Simulation summary

At the PBEsol, at 300 K with vibrations, on the crystal relaxed again in that level, cubic BN shows a mean atomic volume of 5.9 Å^3/atom. As measured, BN (F-43m) has a volume of 5.91 Å³/atom (diffraction). According to r2SCAN+D4, wurtzite CdS (remark: the highest polar mode's) has a TO phonon frequency at Γ of 236 cm^-1. As measured, it has a zone-centre TO phonon of 235 cm⁻¹ (wurtzite, E1 (E perpendicular to c)). According to r2SCANh, fluorite-type YH2 has a mean atomic volume of 11.7 Å^3/atom. Experiment gives YH2 (Fm-3m) a volume of 12.02 Å³/atom (diffraction). At the PBE0 level, CaB4O7 (P21/c) shows a heat of formation of -2.72 eV per atom. In the lab, it shows a formation enthalpy of -3488 kJ/mol, or -3.013 eV/atom (298 K). According to PBE0, cubic CdIn2S4 (single point on the r2SCAN geometry) has a theoretical bandgap of 2.86 eV. In experiments on it, the band gap is 2.28 eV (spinel, 300 K, indirect, allowed, optical). At the RPBE level, tetradymite-type Sb2Te2Se (R-3m, no. 166) (remark: it relaxed far from the starting structure) shows a theoretical minimum direct band gap of 0.84 eV. In experiments on it, the band gap is 0.34 eV (296 K, optical transmission). According to HSE06+D3, beta-GaN has a TO phonon frequency at Γ of 568 cm^-1. Experimentally, it has a zone-centre TO phonon of 555 cm⁻¹ (zincblende, 298 K, Raman). At the optB86b-vdW level, mullite-type Bi2Fe4O9 shows a mean atomic volume of 13.4 Å^3/atom. Experiment gives it a volume of 13.43 Å³/atom (diffraction).